Crystal & Space group & System & Theory & Remark & Result & experiment \\
\hline
Ca8SnGeP2 & I4/mmm & P = 3 GPa & MS-PBEl & - & atomic volume 28.7 A^3/atom & - \\
LiIn2SbTe2 & I-4m2 & - & HSE & - & length of lattice vector a 4.560 angstrom; unit-cell edge length c 19.48 angstrom; ρ 5.030 g/cc; nearest-neighbor distance averaged over all atoms 2.785 angstrom; shortest Li–neighbor distance in the first coordination shell 2.756 angstrom; maximum first-shell Li–neighbour separation r_max 2.756 angstrom & - \\
Cs2BiOF5 & I4mm & at the lattice parameters of Cs2VOF5 & HSE06+BSE & - & exciton binding energy (lowest direct state) 2.984 eV & - \\
CsSbO2 & C2/c & - & r²SCAN & - & ΔH_f -1.69 eV/atom & - \\
HgZn3Se3Te & P3m1 & - & HSE & - & computed smallest direct gap 0.287 eV & - \\
SrTaNO2 & I4cm & - & mBJ & - & m_h* (harmonic average over directions) 1.436 m_e & - \\
rhombohedral bismuth ferrite & R3c & - & PBEsol0 & without LO-TO splitting & maximum zone-center phonon frequency (no LO-TO splitting) 693 cm-1 & highest zone-centre phonon = 598.84 cm⁻¹ (R3c, E mode, highest Raman-active mode) \\
WMo3SSe7 & P3m1 & - & GFN1-xTB (tight binding) & doubtful: it relaxed to a cell whose proportions differ from the given one's by over 8% & lowest zone-center optical phonon frequency (negative if imaginary) 12.16 cm-1 & - \\
Cu2SnBr6 & R-3 & - & PET-MAD-S 1.6+D3(BJ) (machine-learned potential) & - & ΔH_f -0.73 eV/atom & - \\
Au2HgSiS3Te & Cm & - & rev-vdW-DF2 & doubtful: it relaxed to a cell whose proportions differ from the given one's by over 8% & atomic volume 24.6 A^3/atom & - \\
Cu2ZnPbSe4 & I-4 & - & GGA-PBEsol & - & D(E) averaged from about 0.2 eV below to about 0.2 eV above E_F 0.316 states/eV per atom & - \\
TaNb5AsSb5 & Imm2 & - & GGA-PBEsol & - & atomic volume 20.1 A^3/atom & - \\
Sn3GeS2Se6 & Pm & - & r²SCAN+D3(BJ) & - & conduction-band effective mass 0.33 m_e & - \\
Mn2CoAl & F-43m & +1% uniaxial strain parallel to [001] & r²SCAN & - & net magnetic moment μ 2.00 μ_B/atom & Mn2CoAl (F-43m): net moment = 0.482 μB/atom (on a polycrystal) \\
Cu2Bi2O2SSe & P4mm & -2.4% uniaxial strain parallel to [001] & r²SCAN+D3(BJ) & - & computed smallest direct gap 0.816 eV & unstrained BiCuOS0.5Se0.5 (alloy, P4/nmm): band gap = 0.89 eV (infrared diffuse reflectance) \\
vacancy-ordered double perovskite cesium hexachloroplumbate(IV) & Fm-3m & - & GGA-PBEsol & - & atomic volume 31.4 A^3/atom & volume = 31.38 Å³/atom (diffraction) \\
cubic KTO & - & initial space group P4mm & WC & doubtful: it includes the strain energy of another functional's geometry & energy difference ΔE with respect to the Pm-3m phase -0.02 meV/atom & - \\
Ti2CN4 & P-3m1 & - & BEEF-vdW & without LO-TO splitting & maximum zone-center phonon frequency (no LO-TO splitting) 2068 cm-1 & - \\
Tl2SbBi & I-42d & - & r²SCAN & - & ρ 7.811 g/cc; nearest-neighbor distance averaged over all atoms 2.927 angstrom; length of lattice vector a 6.807 angstrom; unit-cell edge length c 13.57 angstrom; mean distance between the thallium site and the 4 closest atoms 2.945 angstrom & - \\
GaIn4P2As3 & Imm2 & +3% (001) biaxial strain & HISS & - & computed E_gap 1.00 eV & - \\
Ag2ZnSiTe4 & I-42m & - & LDA & - & ΔH_f 0.01 eV/atom & - \\
Hg4Cu4As3P & I4mm & - & GGA-PBEsol & - & ρ 10.29 g/cc; nearest-neighbor distance averaged over all atoms 2.508 angstrom; length of lattice vector a 5.952 angstrom; unit-cell edge length c 11.95 angstrom; mean distance between the mercury site and the 9 closest atoms 2.927 angstrom & - \\
Mn3Fe2NiAl6 & Cmmm & - & MACE-MPA-0 (machine-learned potential) & - & shear sound speed (polycrystalline) 3.668 km/s; Θ_D (elastic) 523.1 K & - \\
Sc2Sn2O7 & C2/m & - & MACE-MPA-0 (machine-learned potential) & - & B_0 108 GPa & - \\
CaYB2O6 & R-3 & - & MACE-MPA-0 (machine-learned potential) & - & Hill shear modulus 31.49 GPa; VRH-averaged elastic modulus E 84.45 GPa; C11 159.0 GPa; C12 76.47 GPa; C13 65.11 GPa; C33 96.48 GPa & - \\
Nb5Cr & Cmmm & -1.2% (010) biaxial strain & GGA-PBEsol & without LO-TO splitting & maximum zone-center phonon frequency (no LO-TO splitting) 250 cm-1 & - \\
tetragonal potassium azide & I4/mcm & -1% uniaxial strain parallel to [100] & GGA-PBEsol & - & static ε_r 5.8 & unstrained KN3 (I4/mcm): static permittivity = 6.9 \\
TaCuZn2 & P4/mmm & - & LDA & - & atomic volume 13.4 A^3/atom & - \\
Ag2Zn2TeO6 & C2/m & - & OFR2 & - & conduction-band effective mass 0.47 m_e & - \\
Hg2SeTe & P3m1 & +2.25% uniaxial strain parallel to [1-100] & r²SCAN & - & lowest zone-center optical phonon frequency (negative if imaginary) 15.89 cm-1 & - \\
LiScAlBiO6 & R3 & +3% uniaxial strain parallel to [1-100] & AM05 & - & atomic volume 11.3 A^3/atom & - \\
Ta4ZnC2S & P-6m2 & - & SG4 & - & D(E) averaged from about 0.2 eV below to about 0.2 eV above E_F 0.438 states/eV per atom & - \\